Calculated properties

* Ni2GaBi (Pmn2_1), biaxially strained by +0.8% in the (001) plane: PBE volume per atom 16.4 Å³/atom
* Cd6SSe2Te3 (P3m1): Stillinger-Weber (force field) volume per atom 30.2 Å³/atom
* In3AsSb2 (Imm2): PBE volume per atom 34.1 Å³/atom
* Y2Mg3Cd5 (Amm2): vdW-DF-C09 volume per atom 23.7 Å³/atom
* SnSi5Ge6 (P3m1), biaxially strained by -3% in the (0001) plane: r2SCAN volume per atom 21.4 Å³/atom
* CuPt-ordered In2AsSb, biaxially strained by +0.8% in the (11-20) plane: PET-OMat-S (machine-learned potential) volume per atom 33.4 Å³/atom
* In2TeS (Fmmm), [001] axis strained uniaxially by +0.8%: PBEsol volume per atom 27.9 Å³/atom
* Y2LuScO6 (R3), R3 ordering, 100% unlike pairs: PBE volume per atom 13.6 Å³/atom
* TaNbO5 (Pm): PET-MAD-S 1.6+D3(BJ) (machine-learned potential) volume per atom 13.7 Å³/atom
* HfTiV2O8 (Pm), biaxially strained by -3% in the (001) plane: PBEsol volume per atom 16.2 Å³/atom
* Ta2Nb4CN2 (C2), [001] axis strained uniaxially by +0.5%: r2SCAN volume per atom 13.6 Å³/atom
* trigonal tellurium (P3_121): PET-OMAD-S+D3(BJ) (machine-learned potential) (remark: doubtful: this method may have relaxed the cell to another structure than the given one) volume per atom 29.7 Å³/atom; vs experimental value: volume 33.77 Å³/atom (diffraction)
* Sn2GeC (P-4m2), biaxially strained by -1% in the (001) plane: PBEsol volume per atom 21.4 Å³/atom
* cubic vanadium carbide: PBEsol volume per atom 8.7 Å³/atom; vs experimental value: volume 9.14 Å³/atom (diffraction)
* theta-Al2Cu, pressure: 9 GPa: PET-MAD-S 1.6 (machine-learned potential) volume per atom 13.5 Å³/atom; vs experimental value: Al2Cu (I4/mcm) at ambient pressure: volume 14.96 Å³/atom (diffraction)
* MnFe2Ni9 (Cmmm), biaxially strained by -1.5% in the (001) plane: PBEsol volume per atom 10.5 Å³/atom
* zirconium dioxide (ZrO2) (Pa-3), pressure: 8 GPa: PBE volume per atom 11.5 Å³/atom; vs experimental value: ZrO2 (P21/c) at ambient pressure: volume 11.88 Å³/atom (diffraction)
* SnGeSb4Se8 (Cm): PET-OMAD-S (machine-learned potential) volume per atom 26.9 Å³/atom
* CdPtF6 (R-3): PBEsol volume per atom 13.8 Å³/atom; vs experimental value: volume 13.82 Å³/atom (diffraction)
* Sr2TiMnO6 (P4/mmm), [110] axis strained uniaxially by -1.2%: PBEsol (remark: not the ground state) volume per atom 11.2 Å³/atom
* niobium phosphide (NbP) (P-6m2), biaxially strained by -2.25% in the (10-10) plane: LDA volume per atom 15.0 Å³/atom
* Cd3Br4Cl2 (P-1), -1.2% biaxial strain in the (100) plane: MACE-MPA-0+D3(BJ) (machine-learned potential) volume per atom 27.1 Å³/atom
* GaAl3As4 (P-3m1), biaxially strained by -3.6% in the (11-20) plane: GFN1-xTB (tight binding) (remark: doubtful: it relaxed to a cell whose proportions differ from the given one's by over 8%) volume per atom 17.1 Å³/atom
* CoNiSi2 (P2_1), [100] axis strained uniaxially by -1.2%: PET-OMAD-S (machine-learned potential) volume per atom 10.7 Å³/atom
* silver subfluoride (Ag2F) (P-3m1): LDA volume per atom 13.7 Å³/atom; vs experimental value: volume 14.56 Å³/atom (diffraction)
* NbTi3C4 (R-3m): GFN1-xTB (tight binding) volume per atom 9.4 Å³/atom
* In7P4As3 (Cm), biaxially strained by -1.2% in the (001) plane: PBEsol volume per atom 26.0 Å³/atom
* B1 tantalum carbide: PBEsol volume per atom 10.9 Å³/atom; vs experimental value: volume 11.04 Å³/atom (diffraction)
* Li2MgZrO4 (I-4m2), [001] axis strained uniaxially by -0.8%: r2SCAN volume per atom 9.9 Å³/atom
* CsNi2As6O18 (Cm): PBE+U volume per atom 17.2 Å³/atom
* beta-NaFeO2-type zinc germanium nitride, biaxially strained by +1% in the (001) plane: PBE volume per atom 11.9 Å³/atom; vs experimental value: unstrained ZnGeN2 (Pna21): volume 11.40 Å³/atom (diffraction)
* Na4Au2SbAs (Amm2), biaxially strained by +1.5% in the (100) plane: PBE volume per atom 25.4 Å³/atom